Computed values

Formula	Space group	Case	Functional	Formation energy per atom [eV per atom]	lab value
AlSiB6	Cmmm	-	PBE	0.09	-
Be4Ti4N7	P-3m1	-	r2SCAN	-1.50	-
KCr2F7	Imma	-	r²SCAN+U	-3.06	-
K2Ag2V2O7	C2/m	-	r²SCAN+U	-1.89	-
manganese sesquioxide	Immm	-	r²SCAN+U	-1.92	Mn2O3 (bixbyite, Ia-3): formation enthalpy = -959 kJ/mol (298 K)
Lu3YAl4O12	Pm	-	r2SCAN	-3.62	-
CsRbAu2	C2/c	-	r2SCAN	-0.32	-
Ba2FeSbO6	Cmmm	-	r²SCAN+U	-2.41	-
beryllium carbonate	C222_1	-	r²SCAN0	-1.82	BeCO3 (phase not stated): formation enthalpy = -245 kcal/mol (298.15 K)
Hg2SnF6	R-3	-	HSE06	-1.97	-
CsNaSnSeS	Pnma	-	r²SCAN+rVV10	-1.07	-
jeppeite (potassium hexatitanate)	C2/m	-	r²SCAN+rVV10	-3.25	-
chalcopyrite manganese germanium diarsenide	-	-	PBE	0.02	-
GaTeI	Pmn21	-	PBE	-0.43	-
GdPt2B2C	I4/mmm	-	r2SCAN	-0.69	-
YCoI	P-3m1	-	r²SCAN+rVV10	-0.86	-
CrHf2O5	C2/m	-	PBE	-2.84	-
K3Ni2F8	Pmma	-	HSE06	-2.58	-
KCaCo4As4	P4/mmm	no spin	r2SCAN	-0.46	-
Rb3As	P63/mmc	-	r²SCAN+rVV10	-0.42	-
BaCa2Cd4Zn2	Imma	-	r2SCAN	-0.31	-
V3Ir11	Cmmm	-	PBE	-0.42	-
Cu5ScS4	Pm	-	r2SCAN	-0.68	-
Lu3GaN	Pm-3m	-	r2SCAN	-1.11	-
LaPt4Si2	P4_2/mnm	-	PBE	-0.92	-
KOH	I4/m	-	PBE	-1.28	KOH (P21/m): formation enthalpy = -425 kJ/mol (298 K)
B11 TiAg	P4/nmm	-	r2SCAN	-0.05	formation enthalpy = -3.199 kJ/mol (powder, direct synthesis calorimetry)
Heusler CeCu2In	-	-	PBE	-0.25	-
OsTcI4Cl2	C2/m	-	r²SCAN+rVV10	-0.27	-
YZr2SbO4	P4/mmm	-	r2SCAN	-3.10	-
KBa2Bi2O7	I4mm	-	r2SCAN	-1.90	-
LiThGeF7	P1	-	r2SCAN	-3.48	-